Task: estimate the LDA result for antifluorite Li2O (+6.75% [001]/[110] shear strain) (remark: without LO-TO splitting).
Answer: highest zone-center phonon frequency 575 cm-1
In experiments on unstrained Li2O (antifluorite, Fm-3m), the highest zone-centre phonon is 520 cm⁻¹ (powder, Raman spectroscopy).

Q: What does r2SCAN give for Sn5Ge4Si [Imm2] (at 4 GPa) (remark: without LO-TO splitting)?
A: The highest zone-center phonon frequency is 364 cm-1.

Q: What does r2SCAN give for beta-Y2Si2O7 [C2/m] (+1% biaxial strain parallel to (001)) (remark: without LO-TO splitting)?
A: The highest zone-center phonon frequency is 1067 cm-1.

Task: estimate the PBEsol result for Cd2Sn2SSe3 [Pmm2] (lattice parameters set to Pb2Sn2SSe3 values) (remark: without LO-TO splitting).
Answer: highest zone-center phonon frequency 183 cm-1

Q: What does PBEsol give for BaSnF6 [R-3m] (lattice parameters set to BaIrF6 values) (remark: without LO-TO splitting)?
A: The highest zone-center phonon frequency is 578 cm-1.

Q: What does optB88-vdW give for K2NaCaF6 [Fm-3m] (at 6 GPa) (remark: without LO-TO splitting)?
A: The highest zone-center phonon frequency is 535 cm-1.

Q: What does HSE12 give for CdPt5P [P4/mmm] (remark: without LO-TO splitting)?
A: The highest zone-center phonon frequency is 330 cm-1.

Q: What does HSE06 give for Ti2PtCuAl2 [P-6m2] (remark: without LO-TO splitting)?
A: The highest zone-center phonon frequency is 358 cm-1.

Q: What does PBEsol give for NiAuIn4 [P4/mmm] (remark: without LO-TO splitting)?
A: The highest zone-center phonon frequency is 189 cm-1.

Task: estimate the LDA result for AuGaSe2 [P4_2/m] (remark: without LO-TO splitting).
Answer: highest zone-center phonon frequency 292 cm-1

Q: What does PET-OMAD-S (machine-learned potential) give for YGa2 [Cmcm] (on the lattice of ScGa2) (remark: without LO-TO splitting)?
A: The highest zone-center phonon frequency is 272 cm-1.

Task: estimate the r2SCAN result for BaCo2Ge2 [I4/mmm] (remark: without LO-TO splitting).
Answer: highest zone-center phonon frequency 302 cm-1